Simulation summary

Task: estimate the TASK result for CuGaSi2O6 (space group R3) (at 10 GPa).
Answer: calculated electronic band gap 1.8 eV

Task: estimate the HSE result for lanthanum aluminum oxide (space group Pm-3m) (lattice parameters set to LaGaO3 values).
Answer: calculated electronic band gap 4.7 eV
Experiment gives unstrained LaAlO3 (R-3c) a band gap of 5.6 eV (single crystal, optical measurement).

Q: What does r²SCAN give for Au7Ru (space group Fm-3m)?
A: The calculated electronic band gap is 0.0 eV.

Q: What does HSE give for Sr2VSe4 (space group I4/mmm)?
A: The calculated electronic band gap is 0.0 eV.